First-principles data

Co2VSiGe (space group Cmcm, orthorhombic); PET-OMat-S (machine-learned potential); volume 13.1 Å3/atom
Mn6InGa3Al2 (space group Cm, monoclinic); GGA-PBEsol; net magnetic moment μ 1.21 μB per atom
ordered Hf0.375Zr0.375Ti0.25N (space group Cm, monoclinic), neutral zirconium vacancy (VZr) (site 2 of 3), vs. pure elements, 48 atoms/cell; r²SCAN; defect formation enthalpy ΔH_f 2.22 eV
CuInTe2 (copper indium telluride) (space group Fdd2, orthorhombic); GGA-PBEsol (remark: doubtful: the gap is so narrow that the bands may be crossed or inverted); computed band gap 0.05 eV [experiment: CuInTe2 (I-42d): band gap = 0.93 eV (polycrystal, 295 K, diffuse reflectance)]
Mo2VSe5Te, niobium substitutional on molybdenum (Nb_Mo) (next to 4 Se and 2 Te) in a sheet, substituted fraction x = 1/6; GGA-PBEsol; net spin magnetization integrated over the cell 1.964 μB; largest local magnetic moment (spin contribution) 0.568 μB
MgScAu2 (space group Fm-3m, cubic), (110) slab, t_film = 14.0 Å; HSE; work function 3.79 eV
Mn2Ta2O7 (space group C2/m), (010) surface, 8.9 Å film; GGA-PBEsol (remark: not the ground state); largest local magnetic moment (spin contribution) 4.149 μB
stillwellite-type strontium borophosphate, neutral oxygen vacancy (VO) (next to 2 B), vs. pure elements, 24 atoms/cell; GGA-PBEsol; defect formation enthalpy ΔH_f 6.21 eV
ordered Cs0.5Na0.5C (space group Pbcm, orthorhombic), silicon substitutional on carbon (SiC) (5-fold site), substituted fraction x = 1/16; r²SCAN; lattice constant a 8.528 Å; cell length b 6.917 Å; c-axis lattice parameter 6.623 Å; average distance from the dopant site to its nearest neighbor 1.681 Å; change in cell volume per atom 4.433 %
MgScGa (space group P-62m), (10-10) surface, 12.0 Å film; LDA (remark: doubtful: it includes the strain energy of another functional's geometry); surface formation energy 1.52 J/m2
PbZnTe2 (space group R3m); MACE-MPA-0+D3(BJ) (machine-learned potential); volume 33.3 Å3/atom
MgLaZn2In (space group I-4m2, tetragonal), germanium substitutional on indium (GeIn), substituted fraction x = 1/5; r²SCAN; energy of substitution -0.02 eV
ZrTiAg (space group I4mm, tetragonal), (110) slab, t_film = 8.7 Å; r2SCAN+SOC; work function 3.75 eV
YRh2Ga2 (space group Cmme, orthorhombic), aluminum substitutional on gallium (AlGa) (4-fold site), substituted fraction x = 1/12; HSE03; DOS within ~0.4 eV of E_F 0.419 states/eV per atom
Y3O4Br (space group Cmcm, orthorhombic), iodine substitutional on bromine (IBr), with 25% iodine; HSE; computed maximum gap around the Fermi energy 5.690 eV; computed energy separation between the highest filled and lowest empty states 5.690 eV
Ru2CoAl3 (space group P4/nmm, tetragonal), (100) slab, t_film = 10.4 Å; LDA; work function 5.00 eV
HfTa2MoC4 (space group C2/m, monoclinic), (010) slab, t_film = 4.7 Å; rMS-RPBEl; DOS within ~0.2 eV of E_F 0.579 states/eV per atom
Ti2Al (space group P63/mmc, hexagonal), (10-10) slab, t_film = 15.6 Å; r²SCAN; work function 3.96 eV
MgYAl4 (space group Immm, orthorhombic), (100) slab, t_film = 6.7 Å; HSE (remark: doubtful: it includes the strain energy of another functional's geometry); surface formation energy 1.13 J/m2
MnCoGa2 (space group P4/mmm, tetragonal), neutral gallium vacancy (VGa), 32-atom simulation cell; PBEsol+DMFT; maximum long-time d-shell magnetic moment in the paramagnetic phase 2.684 μB; largest instantaneous d-shell magnetic moment 3.055 μB
Cu3SbS4 (space group Pmn21, orthorhombic), bismuth substitutional on copper (BiCu) (site 1 of 2), substituted fraction x = 1/12; r²SCAN; DOS within ~0.4 eV of E_F 0.236 states/eV per atom
FrLi2As (space group Pmmn, orthorhombic), (010) slab, t_film = 14.1 Å; r2SCAN+D3(BJ)+SOC; surface formation energy 0.45 J/m2
Li3Ta2NbCo3Al3 (space group Imm2, orthorhombic); GGA-PBEsol; G_VRH 106.7 GPa; isotropic Young's modulus in the Voigt–Reuss–Hill (VRH) scheme 262.1 GPa; highest Γ-point phonon frequency of the simulation cell 516.5 cm-1; E_mix (ref. LiTaCoAl and LiNbCoAl, both F-43m) -0.299 meV per atom; ν (Hill average) 0.229; longitudinal sound velocity v_l (polycrystalline) 6.174 km s⁻¹
Pd4Au4Bi (space group I4/mmm); HSE; DOS within ~0.2 eV of E_F 0.281 states/eV per atom
SrMg2Sn2 (space group P4/nmm, tetragonal), (100) slab, t_film = 7.1 Å; r2SCAN+rVV10; computed direct band gap 0.374 eV
Ta6VFe (space group I4/mmm, tetragonal), (100) slab, t_film = 8.9 Å; HSE; DOS within ~0.2 eV of E_F 0.680 states/eV per atom
Ta4Mo5 (space group I4/mmm, tetragonal), (110) slab, t_film = 20.3 Å; r²SCAN; mean nearest-neighbour distance 2.724 Å; z_max − z_min of the slab's atomic positions 18.04 Å; smallest interatomic separation 2.676 Å
Hf2PdAl3 (space group P63/mmc), neutral Al-on-Hf antisite, 36-atom cell, from the pure elements; vdW-DF2 (remark: doubtful: it includes the strain energy of another functional's geometry); defect formation enthalpy ΔH_f 0.55 eV
ordered Cd0.25Mg0.125Zn0.625Te (space group Cm, monoclinic); optB88-vdW (remark: doubtful: it includes the strain energy of another functional's geometry); E_mix (ref. CdZn3Te4 and CdMg3Te4, both Pmm2) 2.863 meV per atom
Rh3In (space group P63/mmc, hexagonal); rSCAN (remark: doubtful: it includes the strain energy of another functional's geometry); ΔH_f -0.21 eV/atom
Cs2PbSnGeTe4 (space group Cm, monoclinic); GGA-PBEsol; E_mix (ref. Cs2PbSn2Te4 and Cs2PbGe2Te4, both C2/m) -3.553 meV per atom
ordered AlP0.5As0.5 (space group I-42d, tetragonal), (110) slab, t_film = 9.8 Å; GGA-PBEsol; E_vac − E_VBM 5.54 eV